Ir₄GeSi in P4/mmm, at the lattice parameters of Ni₄GeSi; GGA-PBEsol; DOS within ~0.2 eV of EF 0.592 states/eV per atom
PtTa₇ in I4/mmm; OFR2; DOS within ~0.2 eV of EF 0.705 states/eV per atom
GaZnAu₂Pb in P3m1; r²SCAN (remark: doubtful: it relaxed to a cell whose proportions differ from the given one's by over 8%); DOS within ~0.2 eV of EF 0.419 states/eV per atom
L21 AlFe₂Nb, -2% (110) biaxial strain; LC-ωPBE; calculated energy band gap 5.38 eV
Cd₅Se₃Te₂ in Imm2, +0.8% (010) biaxial strain; GGA-PBEsol; calculated energy band gap 0.41 eV; vs measured: CdSe0.6Te0.4 (hexagonal, P63mc): band gap 1.55 eV (film, optical absorption)
In₄TaHf in P4/mmm, +2% (001) biaxial strain; r²SCAN; V/N 23.0 Å3/atom
Mg2CdZnTe2Se2 in Pmm2; r²SCAN; hole effective mass (harmonic mean over directions) 0.388 m_0; max. Γ phonon freq. (computed cell) 274.1 cm^-1; Mg₂CdZnTe₄–Mg₂CdZnSe₄ mixing energy (Pmm2 endmembers as reference) 21.03 meV per atom
InTlNa₂F₆ in R3, [0001], [112̄0] shear strain component = +1.5%; GGA-PBEsol; lowest ω_opt(Γ) (< 0 if imaginary) 51.30 cm^-1; average high-frequency dielectric constant 2.483; n∞ (orientational average) 1.576
Sn₂Mg₂P₃Sb in C2; r²SCAN; V/N 27.1 Å3/atom
cesium sodium iron chloride double perovskite, [001], [110] shear strain component = +2.25%; mBEEF; max. atomic spin moment ms 4.044 μB; strain energy per atom 0.588 meV per atom; stress in shear 0.319 GPa; vs measured: unstrained Cs2NaFeCl6 (Fm-3m): ordered moment 3.4 μB (for Fe, 1.5 K, neutron powder diffraction)
ZnMg₃Te₄ in P4̄3m; r2SCAN+D3(BJ)-ATM; low-frequency dielectric constant 8.0
Pd₄Nb in I4/m; PET-OMat-S (machine-learned potential); formation energy per atom -0.37 eV atom⁻¹
InPdRuLi in F4̄3m; HISS+SOC; lowest ω_opt(Γ) (< 0 if imaginary) 166.4 cm^-1
SrSF in C2/m; SOGGA; formation energy per atom -2.65 eV atom⁻¹
Ca2CdP2 in P3m1; r²SCAN; average electron effective mass 0.14 m_0
Sc₃P₂Se in Immm; OFR2; V/N 18.9 Å3/atom
ZnCdMg₂TeSe₃ in Pmm2; GGA-PBEsol; low-frequency dielectric constant 9.1
reidite (zirconium silicate) in I4₁/a; GGA-PBEsol; V/N 9.8 Å3/atom; vs measured: volume 9.81 Å³/atom (diffraction)
Al₂RhRu₃Ti₂ in P4/mmm; GGA-PBEsol; V/N 13.7 Å3/atom
In3AsS2Se4 in Cm; LDA (remark: doubtful: the gap is so narrow that the bands may be inverted); average electron effective mass 0.39 m_0
Ag₃Co₃O₄ in R3̄m; r²SCAN (remark: not the ground state); calculated energy band gap 0.00 eV
GaAl₃Fe₄Ge₄ in I4mm; LDA (remark: doubtful: it includes the strain energy of another functional's geometry); formation energy per atom -0.31 eV atom⁻¹
Ga₂Al₂PAs₂Sb in P1; r2SCAN+rVV10; formation energy per atom -0.44 eV atom⁻¹
A15 vanadium-gallium in Pm3̄n, -3% (001) biaxial strain; r²SCAN; lowest ω_opt(Γ) (< 0 if imaginary) 56.01 cm^-1
RhVGe in F4̄3m; r²SCAN; lowest ω_opt(Γ) (< 0 if imaginary) 218.3 cm^-1; average κL at room temperature 29.34 W/(m·K); lattice thermal conductivity (κxx + κyy + κzz)/3 at room temperature with one isotope per element 30.61 W/(m·K)
TiZr₃O₈ in P4̄3m, -0.8% (001) biaxial strain; HSEsol; calculated energy band gap 5.10 eV
Li₂KCsTe₂ in P3̄m1; WC; hole effective mass (harmonic mean over directions) 0.661 m_0
SrAgSi3 in I4mm, +1.2% biaxial strain in the (110) plane; HSE (remark: without LO-TO splitting); highest phonon wavenumber at q = 0 (without LO–TO splitting) 354 cm^-1
GaScMgS₄ in Imma; GGA-PBEsol (remark: without LO-TO splitting); highest phonon wavenumber at q = 0 (without LO–TO splitting) 387 cm^-1
MgCd4SeTe4 in Imm2; PET-OMat-S (machine-learned potential); GH 14.01 GPa; Hill-averaged Young's modulus 37.21 GPa; ν (Hill average) 0.328; longitudinal acoustic velocity (polycrystalline average) 3.267 km/s; polycrystalline shear wave velocity 1.653 km/s; θD from the mean sound velocity 169.6 K
AlB₂N₃ in P4̄m2, biaxially strained by +1.5% in the (001) plane, cell otherwise fixed; HSE; calculated energy band gap 3.62 eV
BaSi2 in P6/mmm, +0.5% uniaxial strain along [11-20]; BEEF-vdW; calculated energy band gap 0.00 eV; vs measured: unstrained BaSi2 (Pnma): band gap 1.24 eV (diffuse reflectance)